Computed values

When CaO (Fm-3m) is measured, a = 4.8 Å (sodium chloride structure, 298 K) and the density is 3.34 g/cm³ (cubic, 298 K). According to r2SCAN, rock-salt calcium oxide [Fm-3m] has a unit cell dimension a of 4.809 Å, a theoretical density of 3.349 g/cm3, an average nearest-neighbor distance ⟨d_NN⟩ of 2.405 Å and an avg. distance from Ca to its 6 NNs of 2.405 Å. According to r2SCAN, MgTaPt2 [P4/mmm] has a unit cell dimension a of 2.878 Å, a unit-cell edge length c of 7.648 Å, a theoretical density of 15.60 g/cm3, an average nearest-neighbor distance ⟨d_NN⟩ of 2.783 Å and an avg. distance from Pt to its 12 NNs of 2.821 Å. According to HSE06, CsAgCdSe2 [I-4m2] has a unit cell dimension a of 4.447 Å, a unit-cell edge length c of 15.04 Å, a theoretical density of 5.705 g/cm3, an average nearest-neighbor distance ⟨d_NN⟩ of 2.958 Å and an avg. distance from Cs to its 8 NNs of 3.810 Å. According to PBEsol, HfCoPdIn [P4/nmm] has a unit cell dimension a of 4.371 Å, a unit-cell edge length c of 6.642 Å, a theoretical density of 12.01 g/cm3, an average nearest-neighbor distance ⟨d_NN⟩ of 2.703 Å and an avg. distance from Hf to its 13 NNs of 2.879 Å. In the lab, ScTe (P63/mmc) shows a = 4.12, c = 6.748 Å (NiAs type, 298 K) and a density of 5.65 g/cm³ (hexagonal, 298 K). According to r2SCAN, NiAs-type scandium monotelluride [P63/mmc] has a unit cell dimension a of 4.165 Å, a unit-cell edge length c of 6.870 Å, a theoretical density of 5.551 g/cm3, an average nearest-neighbor distance ⟨d_NN⟩ of 2.955 Å and an avg. distance from Sc to its 6 NNs of 2.955 Å. When HfB2 (P6/mmm) is measured, a = 3.141 Å (hexagonal) and the density is 11.2 g/cm³ (ceramic, bulk density). At the r2SCAN level, AlB2-type hafnium diboride [P6/mmm] shows a unit cell dimension a of 3.137 Å, a unit-cell edge length c of 3.479 Å, a theoretical density of 11.21 g/cm3, an average nearest-neighbor distance ⟨d_NN⟩ of 2.044 Å and an avg. distance from Hf to its 12 NNs of 2.511 Å. According to r2SCAN, Zr2CuAs2 [P63/mmc] has a unit cell dimension a of 3.960 Å, a unit-cell edge length c of 13.24 Å, a theoretical density of 7.310 g/cm3, an average nearest-neighbor distance ⟨d_NN⟩ of 2.534 Å and an avg. distance from As to its 3 NNs of 2.493 Å. According to PBEsol, CrHfN2 [I41/amd] has a unit cell dimension a of 4.361 Å, a unit-cell edge length c of 8.541 Å, a theoretical density of 10.57 g/cm3, an average nearest-neighbor distance ⟨d_NN⟩ of 2.110 Å and an avg. distance from N to its 6 NNs of 2.166 Å. At the r2SCAN level, Zr2Mn2Co2SnPb [P-4m2] (1:1 superlattice) (remark: not the ground state) shows a unit cell dimension a of 4.546 Å, a unit-cell edge length c of 6.529 Å and an avg. distance from Pb to its 8 NNs of 2.835 Å. According to r2SCAN+rVV10, HfTaS2Se2 [Cm] has a unit cell dimension a of 13.60 Å, a b-axis lattice constant of 3.537 Å, a unit-cell edge length c of 6.164 Å, a theoretical density of 7.289 g/cm3, an average nearest-neighbor distance ⟨d_NN⟩ of 2.527 Å and a β (conventional cell) of 116.7 °. According to r2SCAN, InAlPSb [P-4m2] has a unit cell dimension a of 4.247 Å, a unit-cell edge length c of 12.11 Å, a theoretical density of 4.481 g/cm3, an average nearest-neighbor distance ⟨d_NN⟩ of 2.549 Å and an avg. distance from P to its 4 NNs of 2.520 Å. As measured, NbSe2 (P-3m1) has a = 3.53, c = 6.29 Å (CdI2 type, listed with 1050 C). As measured, NbSe2 (hexagonal, P63/mmc) has a density of 6.3 g/cm³ (298 K). At the r2SCAN+D3(BJ) level, 1T-niobium diselenide [P-3m1] shows a unit cell dimension a of 3.481 Å, a unit-cell edge length c of 6.238 Å, a theoretical density of 6.363 g/cm3, an average nearest-neighbor distance ⟨d_NN⟩ of 2.598 Å and an avg. distance from Se to its 3 NNs of 2.598 Å. At the PBEsol level, Ti4MoCo3 [P4/mmm] shows a unit cell dimension a of 3.014 Å, a unit-cell edge length c of 11.70 Å, a theoretical density of 7.255 g/cm3, an average nearest-neighbor distance ⟨d_NN⟩ of 2.566 Å and an avg. distance from Ti to its 14 NNs of 2.756 Å. According to r2SCAN, Hf2CoNi [P21/m] has a unit cell dimension a of 5.077 Å, a b-axis lattice constant of 4.074 Å, a unit-cell edge length c of 6.368 Å, a theoretical density of 12.60 g/cm3, an average nearest-neighbor distance ⟨d_NN⟩ of 2.620 Å and a β (conventional cell) of 108.2 °. At the r2SCAN level, TaNbFe [Fmmm] shows a unit cell dimension a of 5.159 Å, a b-axis lattice constant of 8.444 Å, a unit-cell edge length c of 8.544 Å, a theoretical density of 11.77 g/cm3, an average nearest-neighbor distance ⟨d_NN⟩ of 2.584 Å and an avg. distance from Fe to its 10 NNs of 2.586 Å. According to r2SCAN, Zr3AlC [Pm-3m] has a unit cell dimension a of 4.519 Å, a theoretical density of 5.627 g/cm3, an average nearest-neighbor distance ⟨d_NN⟩ of 2.447 Å and an avg. distance from C to its 6 NNs of 2.259 Å. At the r2SCAN+D3(BJ) level, TaPtSe3Te [P3m1] shows a unit cell dimension a of 3.655 Å, a unit-cell edge length c of 12.13 Å, a theoretical density of 8.764 g/cm3, an average nearest-neighbor distance ⟨d_NN⟩ of 2.584 Å and an avg. distance from Ta to its 6 NNs of 2.702 Å. Experimentally, CsGdS2 (R-3m) has a = 4.117, c = 24.041 Å (293 K, diffraction). At the PBEsol level, CsGdS2 [R-3m] shows a unit cell dimension a of 4.081 Å, a unit-cell edge length c of 23.77 Å, a theoretical density of 5.146 g/cm3, an average nearest-neighbor distance ⟨d_NN⟩ of 2.938 Å and an avg. distance from S to its 3 NNs of 2.772 Å. At the r2SCAN level, HfAuGeSi [P4/nmm] shows a unit cell dimension a of 3.868 Å, a unit-cell edge length c of 9.249 Å, a theoretical density of 11.43 g/cm3, an average nearest-neighbor distance ⟨d_NN⟩ of 2.722 Å and an avg. distance from Hf to its 12 NNs of 2.949 Å. According to r2SCAN, LaRhPdSbAs [P4/nmm] has a unit cell dimension a of 4.522 Å, a unit-cell edge length c of 10.12 Å, a theoretical density of 8.740 g/cm3, an average nearest-neighbor distance ⟨d_NN⟩ of 2.703 Å and an avg. distance from Sb to its 5 NNs of 2.674 Å. At the PBEsol level, AsTeS2 [P1] shows a unit cell dimension a of 4.665 Å, a b-axis lattice constant of 5.922 Å, a unit-cell edge length c of 8.539 Å, a theoretical density of 3.970 g/cm3, an average nearest-neighbor distance ⟨d_NN⟩ of 2.315 Å and an avg. distance from As to its 3 NNs of 2.292 Å. According to r2SCAN, Sr2Y2Cu2SeSTe4 [Amm2] has a unit cell dimension a of 10.67 Å, a b-axis lattice constant of 4.257 Å, a unit-cell edge length c of 14.37 Å, a theoretical density of 5.609 g/cm3, an average nearest-neighbor distance ⟨d_NN⟩ of 2.690 Å and an avg. distance from Cu to its 4 NNs of 2.561 Å. Experimentally, GdVO4 (I41/amd) has a = 7.21, c = 6.346 Å (298 K, powder XRD) and a density of 5.48 g/cm³ (zircon, single crystal). At the PBEsol level, GdVO4 [I41/amd] shows a unit cell dimension a of 7.187 Å, a unit-cell edge length c of 6.293 Å, a theoretical density of 5.562 g/cm3, an average nearest-neighbor distance ⟨d_NN⟩ of 1.811 Å and an avg. distance from V to its 4 NNs of 1.708 Å. At the HSE06 level, RbK2Cu3P2 [R-3m] shows a unit cell dimension a of 5.803 Å, a unit-cell edge length c of 20.12 Å, a theoretical density of 3.533 g/cm3, an average nearest-neighbor distance ⟨d_NN⟩ of 2.704 Å and an avg. distance from K to its 14 NNs of 3.488 Å.